Simulation summary

HSE06+D3(BJ) gives IrS₂O₈ (space group C2/m, #12) a calculated maximum gap around the Fermi energy of 2.154 eV, a calculated HOMO-LUMO gap of 1.163 eV and a maximum spin magnetic moment on a single atom of 0.588 Bohr magnetons.

MS1 gives alpha-molybdenum(VI) oxide a calculated maximum gap around the Fermi energy of 2.264 eV and a calculated HOMO-LUMO gap of 2.264 eV. Measurements on it find a band gap of 2.9 eV.

r2SCAN+SOC gives the point defect As(S) (site 2 of 4) in HgZn₂S₃ (space group R3, #146) (1 in 24) a calculated maximum gap around the Fermi energy of 1.298 eV and a calculated HOMO-LUMO gap of 0.000 eV.

B3LYP gives Nb substituting for Ta in LuTaO4 (space group P21/c) (1 in 8) (remark: doubtful: the cell isn't fully relaxed) a calculated maximum gap around the Fermi energy of 5.549 eV and a calculated HOMO-LUMO gap of 5.549 eV.

r2SCAN gives the point defect Cs(Ba) in Ba₂BiTaO₆ (space group R3̄, #148) (1 in 8) a calculated maximum gap around the Fermi energy of 3.172 eV and a calculated HOMO-LUMO gap of 0.000 eV. Experimentally, Ba2BiTaO6 (R-3) has a band gap of 3.2 eV (film, 40 nm, optical absorption).

r2SCAN+SOC predicts that rock-salt gallium(III) nitride has a calculated maximum gap around the Fermi energy of 1.129 eV and a calculated HOMO-LUMO gap of 1.129 eV. In the lab, GaN (2H, P63mc) shows a band gap of 3.39 eV (300 K).

PBE0 predicts that a neutral Zr vacancy in ZrVO4 (space group C2/m) (36-atom cell) has a calculated maximum gap around the Fermi energy of 3.063 eV, a calculated HOMO-LUMO gap of 3.063 eV, a net magnetic moment of the simulation cell (spin only) of 2 Bohr magnetons and a maximum spin magnetic moment on a single atom of 0.782 Bohr magnetons.

PBEsol predicts that the point defect V(O)[0] (site 3 of 3) in HfGe₃O₈ (space group C2/m, #12) (36-atom cell) has a calculated maximum gap around the Fermi energy of 1.795 eV and a calculated HOMO-LUMO gap of 1.795 eV.

GW (G0W0 from r2SCAN) predicts that the point defect Rb(Cs) (next to 1 Cl and 5 I) in Cs₄ClI₃ (space group Cmmm, #65) (1 in 16) has a calculated maximum gap around the Fermi energy of 6.056 eV and a calculated HOMO-LUMO gap of 6.056 eV.

r2SCAN gives a neutral Ir-on-Zn antisite in ZnIrF6 (space group R-3) (32-atom cell) a calculated maximum gap around the Fermi energy of 1.417 eV and a calculated HOMO-LUMO gap of 0.000 eV.

PBEsol predicts that the point defect V(Na)[0] (site 1 of 2) in Na₂YAgI₆ (space group R3, #146) (30-atom cell) (remark: doubtful: the moment doesn't fit the electron count, so bands are partly filled on this k-mesh) has a calculated maximum gap around the Fermi energy of 2.542 eV and a calculated HOMO-LUMO gap of 0.000 eV.

TASK gives YSeO3F (space group P21/c) a calculated maximum gap around the Fermi energy of 5.613 eV and a calculated HOMO-LUMO gap of 5.613 eV.

HSE06 predicts that the point defect V(O)[0] (next to 3 Y) in BaY₂O₄ (barium yttrium oxide) (space group Cmcm, #63) (28-atom cell) has a calculated maximum gap around the Fermi energy of 3.589 eV, a calculated HOMO-LUMO gap of 0.606 eV, a net magnetic moment of the simulation cell (spin only) of 0.000 Bohr magnetons and a maximum spin magnetic moment on a single atom of 0.000 Bohr magnetons.

HSE06 predicts that In substituting for Al (site 1 of 3) in Ga5Al3As7Sb (space group Pm) (1 in 6) has a calculated maximum gap around the Fermi energy of 1.054 eV and a calculated HOMO-LUMO gap of 1.054 eV.

HSE06 predicts that O substituting for Se (site 2 of 3) in Cu2CdSiSe4 (space group Pmn21) (1 in 16) has a calculated maximum gap around the Fermi energy of 1.571 eV and a calculated HOMO-LUMO gap of 1.571 eV.

HSE06 predicts that Au substituting for Hg in Cu2HgSnS4 (space group I-42m) (1 in 4) has a calculated maximum gap around the Fermi energy of 0.711 eV and a calculated HOMO-LUMO gap of 0.000 eV. Experimentally, undoped Cu2HgSnS4 (I-42m) has a band gap of 0.9 eV (powder, diffuse reflectance).

DD-r2SCANH gives the point defect Cd(Mg)[0] (site 2 of 3) in Mg₃Cd₄S₆Se (space group Cm, #8) (28-atom cell) a calculated maximum gap around the Fermi energy of 3.077 eV and a calculated HOMO-LUMO gap of 3.077 eV.

r2SCANh gives Ge8S3Se4Te (space group Pm) a calculated maximum gap around the Fermi energy of 1.466 eV and a calculated HOMO-LUMO gap of 1.466 eV.

r2SCAN gives the point defect Si(Te) in ZnTe (zinc telluride) (space group F4̄3m, #216) (1 in 16) (remark: doubtful: the moment doesn't fit the electron count, so bands are partly filled on this k-mesh) a calculated maximum gap around the Fermi energy of 1.611 eV and a calculated HOMO-LUMO gap of 0.000 eV. Experiment gives undoped ZnTe (cubic, F-43m) a band gap of 2.2 eV (298 K).

revTPSS predicts that the point defect Ge(Sb) in K₂Pb₂AsSb (space group P3m1, #156) (1 in 4) has a calculated maximum gap around the Fermi energy of 0.340 eV and a calculated HOMO-LUMO gap of 0.000 eV.

PBEsol gives the point defect Na(Ba) in Ba₂OsInO₆ (space group Fm3̄m, #225) (1 in 6) (remark: not the ground state; doubtful) a calculated maximum gap around the Fermi energy of 0.733 eV.

HSE06 gives the point defect Zr(Sn) in ilmenite cadmium metastannate (25% Zr) a calculated maximum gap around the Fermi energy of 3.203 eV and a calculated HOMO-LUMO gap of 3.203 eV. In experiments on undoped CdSnO3 (ilmenite, R-3), the band gap is 3.07 eV.

HSE06 predicts that the point defect Ga(Al)[0] in Ga₃AlP₃Sb (space group Amm2, #38) (32-atom cell) has a calculated maximum gap around the Fermi energy of 0.833 eV and a calculated HOMO-LUMO gap of 0.833 eV.

PBE0-1/3 gives a neutral Al interstitial in BaAl2S4 (space group P4/nbm) (28-atom cell) (remark: doubtful) a calculated maximum gap around the Fermi energy of 2.290 eV. Experiment gives undoped BaAl2S4 (cubic, Pa-3) a band gap of 4.1 eV.